Calculations on BaSrPb (space group P4/nmm) (on the lattice of BaCaPb) with GW (G0W0 from r²SCAN) yield a calculated lowest direct bandgap of 0.514 eV.
With rev-vdW-DF2, we obtain for WSBr4 (space group P-1) a calculated lowest direct bandgap of 1.277 eV.
With WC, we obtain for Rb2SnCl6 (rubidium hexachlorostannate) (space group Fm-3m) (on the lattice of K2SnCl6) a calculated lowest direct bandgap of 1.926 eV. Experiment gives unstrained Rb2SnCl6 (Fm-3m) an optical gap of 4.42 eV (powder, diffuse reflectance).
With r²SCAN+D3(BJ), we obtain for Cd2Zn2Se3Te (space group C2) (+1% biaxial strain in the (001) plane, other dimensions held) a calculated lowest direct bandgap of 1.159 eV.
With HSE, we obtain for K2LiMoO3F3 (space group R3) a calculated lowest direct bandgap of 5.684 eV.
With HSE, we obtain for ZnSb2O6 (zinc antimonate) (space group C2/m) a calculated lowest direct bandgap of 2.581 eV. Measurements on ZnSb2O6 (P42/mnm) find a band gap of 3.31 eV (single crystal, 295 K, UV-vis absorption edge).
Calculations on C7H9NO2Se (space group P1) (on the lattice of C7H9NO2S) with HSE06+D3(BJ) yield a calculated lowest direct bandgap of 5.112 eV.
With DFT-LDA, we obtain for Ruddlesden-Popper Ba2SnO4 (space group I4/mmm) a calculated lowest direct bandgap of 3.101 eV.
Calculations on a sheet of HfZrTi2Se8 (+1% uniaxial strain in its plane, at right angles to a shortest lattice vector, other dimensions held) with N12-SX yield a calculated lowest direct bandgap of 0.656 eV.
Calculations on RhBiSe (space group P213) (at 6 GPa) with HSE yield a calculated lowest direct bandgap of 1.106 eV and a median ħω of optical transitions of 3.030 eV.
With GLLB-SC, we obtain for Kr (krypton) (space group Im-3m) a calculated lowest direct bandgap of 12.98 eV. Experimentally, Kr (solid, Fm-3m) has a band gap of 11.7 eV (20 K, optical absorption).
With GW (G0W0 from HSE06), we obtain for Ba4YSbS8 (space group Cmmm) a calculated lowest direct bandgap of 2.035 eV.
Calculations on Pb2CdSnTe4 (space group R3m) (-0.5% uniaxial strain along [0001]) with HSE (remark: doubtful: the cell may not be fully relaxed) yield a calculated lowest direct bandgap of 0.943 eV and an elastic strain energy of 0.262 meV/atom.
Calculations on HfZrTi2O8 (space group Cm) with r²SCAN yield a calculated lowest direct bandgap of 3.411 eV.
Calculations on Cd2Zn5S5Se2 (space group R3m) with SG4 yield a calculated lowest direct bandgap of 1.247 eV.
Calculations on C18H14O2Se2 (space group P-1) with HSE06+D3(BJ) yield a calculated lowest direct bandgap of 1.513 eV.
With PBE0, we obtain for C7H6N4Te (space group P-1) a calculated lowest direct bandgap of 3.057 eV.
With HSE, we obtain for InSbSSe2 (space group P3m1) a calculated lowest direct bandgap of 0.908 eV.
Calculations on Sc2InGaO6 (space group R3) (+0.75% uniaxial strain along [11-20]) with r²SCAN yield a calculated lowest direct bandgap of 3.895 eV.
With HSE06+D3(BJ), we obtain for C6H10Cl4N4Ni (space group P-1) (on the lattice of C6H10Cl4N4Pt) a calculated lowest direct bandgap of 3.793 eV.
Calculations on SNF3 (space group Pnma) with HSE06+D3(BJ) yield a calculated lowest direct bandgap of 6.076 eV.
With MS-PBEl, we obtain for Ba2MgS2Br2 (space group I4/mmm) (+3.6% biaxial strain in the (001) plane, other dimensions held) a calculated lowest direct bandgap of 3.361 eV.
With DSH, we obtain for rhombohedral potassium niobate (+1.5% shear strain between [11-20] and [1-100]) a calculated lowest direct bandgap of 5.943 eV.
Calculations on Ag2SnWO6 (space group R3) with r²SCAN+rVV10 yield a calculated lowest direct bandgap of 1.818 eV.
With mTASK, we obtain for Ba2SnTeS6 (space group Pmn21) a calculated lowest direct bandgap of 1.496 eV.
Calculations on SiO2 (silica) (space group P21) (+1.5% shear strain between [100] and [010]) with DD-PBE0 yield a calculated lowest direct bandgap of 10.30 eV. When unstrained SiO2 (P42/mnm) is measured, the optical gap is 8.75 eV (single crystal, 290 K, optical absorption threshold).
With HSE, we obtain for PbHg2Zn3Se6 (space group Pmm2) (on the lattice of CdHg2Zn3Se6) a calculated lowest direct bandgap of 1.456 eV and a median ħω of optical transitions of 5.459 eV.
With GW (G0W0 from HSE06), we obtain for Ga2AsP (space group Pmc21) a calculated lowest direct bandgap of 2.023 eV. Measurements on GaP0.5As0.5 (alloy, F-43m) find a smallest direct gap of 2.04 eV (polycrystal, 1e+17 carriers per cm³, 300 K, electroreflectance).
With HSEsol+SOC, we obtain for Pb3O4 (red lead) (space group Pbam) a calculated lowest direct bandgap of 2.546 eV and a hole conductivity effective mass (directional harmonic mean) of 0.654 m_0.
Calculations on cinnabar-type HgSe (space group P3221) (on the lattice of HgS) with r²SCAN+D3(BJ) yield a calculated lowest direct bandgap of 0.892 eV. Measurements on unstrained HgSe (F-43m) find a band gap of 0.0 eV (zero-gap material).
Calculations on Na2SiMoN4 (space group I-4) with DD-RSH-CAM yield a calculated lowest direct bandgap of 4.460 eV.
Calculations on Mg3ZnPb2S4Se2 (space group P1) with GW (G0W0 from r²SCAN) yield a calculated lowest direct bandgap of 2.952 eV.